First-principles data

When Sb3As5O14 (P-1) is calculated with r²SCAN0, the theoretical electronic band gap is 4.4 eV.
When WGa12 (Im-3) is calculated with HSE06 hybrid DFT (remark: doubtful: it includes the strain energy of another functional's geometry), the formation enthalpy is 0.0 eV atom⁻¹.
When trigonal Pt2ZnGa2 (P-3m1) is calculated with rev-vdW-DF2, the V/N is 16 Å³/atom.
When rhombohedral MgNiC2O6 (R-3) is calculated with B3PW91, the theoretical electronic band gap is 5.2 eV.
We ran rev-vdW-DF2 on H3Se2 (P1) (remark: doubtful: two programs disagree under rev-vdW-DF2) and found that its V/N is 17 Å³/atom.
When monoclinic LuSc5SiSe3S2 (Cm) is calculated with r2SCAN meta-GGA, the mean distance between the lutetium site and the 6 closest atoms is 2.750 angstrom.
We ran WC on orthorhombic MnAu2In (Pmmm) and found that its total magnetic moment per atom is 0.0 μ_B/atom.
When hexagonal YPd2Al (P6_3/mmc) is calculated with r²SCAN-L, the D(E) averaged from about 0.2 eV below to about 0.2 eV above EF is 0.575 states/eV per atom.
We ran PBEsol+DMFT on Co4NiCu3 (R-3m) and found that its largest persistent d-electron local moment in the paramagnet is 0.925 μ_B, its largest instantaneous d-shell magnetic moment is 1.625 μ_B and its effective mass enhancement is 2.423.
We ran r2SCAN meta-GGA on zincblende titanium monocarbide and found that its G_Hill is 46.65 GPa, its Young's modulus (Voigt–Reuss–Hill average) is 128.4 GPa, its total energy with respect to the NaCl-type structure is 671.1 meV per atom, its ν (Hill average) is 0.376 and its polycrystalline longitudinal elastic wave velocity vl is 7.884 km/s. Measurements on TiC (Fm-3m) find a shear modulus of 186 GPa (single crystal, 298 K), a Young's modulus of 460 GPa (293 K), a Poisson's ratio of 0.17 (sound velocity) and a longitudinal speed of sound of 10.03 km/s (298 K).
When Ca4Sn2S3O5 (Pm) (+1% biaxial strain in the (001) plane) is calculated with DFT (PBEsol), the energy relative to the unstrained structure is 1.378 meV per atom and the ⟨σ∥⟩ (tension positive) is 1.423 GPa.
When ThCr2Si2-type BaRh2As2 is calculated with DFT (PBEsol), the V/N is 21 Å³/atom.